Crystal  Space group  Case  Functional  Remark  Volume [A^3/atom]  experiment
Sn4SSeTe2  C2/m  -  PET-OMat-S (machine-learned potential)  -  29.5  -
C4H12F4O2S2Sn2  P-1  under 4.5 GPa pressure  r2SCAN+D3(BJ)-ATM  -  9.5  C4H12F4O2S2Sn2 (P-1) at ambient pressure: volume = 11.90 Å³/atom (100 K, diffraction)
Li2O  Pnma  -  CHGNet 0.3.0 (machine-learned potential)  -  8.0  Li2O (Fm-3m): volume = 8.18 Å³/atom (diffraction)
YRh2B2C  I4/mmm  -  DFT (LDA)  -  11.8  -
Pd3Ni3GeSi5  P4mm  -2.4% [110] uniaxial strain  HSE12s  -  12.7  -
Ba2Pd4Sn3Bi  P-4m2  -  DFT-HSE06  -  25.1  -
TaWNb2Si4Sb4  I4mm  -  r2SCAN+SOC  -  18.0  -
NiSiP2  P-4m2  -1% biaxial strain in the (001) plane  GAM  -  16.6  -
BaCaV2O7  C2  -  DFT-HSE06  -  16.3  -
CuZnP2O7  C2/c  -  DFT-PBEsol  -  10.9  -
NiPtBi3  P21/m  -1.5% [001] uniaxial strain  DFT-HSE06  -  23.2  -
Hg3SeTe2  Cm  ordered variant in Cm  PET-MAD-S 1.6+D3(BJ) (machine-learned potential)  -  32.9  -
HgAl2O4  P-42m  -  MS-PBEl  -  13.9  -
Cd2ZnSSe2  Cmc21  +1.2% [100] uniaxial strain  DFT-HSE06  -  25.8  -
HI3  P21/m  under 3 GPa pressure  r2SCAN+D3(BJ)  -  30.2  -
TlKIn2O2  Cm  under 8 GPa pressure  DFT-PBEsol  -  18.1  -
Mo4W5  C2/m  (001) in-plane biaxial strain of -2%  EAM (force field)  -  15.5  -
CoPt7  Fm-3m  (001) in-plane biaxial strain of +2%  DFT-HSE06  doubtful  15.1  -
Co5Si  P-62m  -  PET-OMat-S (machine-learned potential)  -  10.7  -
TaV7  I4/mmm  under 12 GPa pressure  DFT-r2SCAN  -  13.1  -
CH4N2S  P21/c  at 8 GPa  rVV10  -  9.0  CH4N2S (P21/c) at ambient pressure: volume = 11.88 Å³/atom (diffraction)
Zr2IrAu  Pmc21  -  DFT-PBEsol  -  18.9  -
Sn3Mo2SSe9  P3m1  -  rev-vdW-DF2  -  23.4  -
AlFeO3  R-3c  -  DFT-r2SCAN  -  10.2  AlFeO3 (Pna21): volume = 9.82 Å³/atom (30 K, diffraction)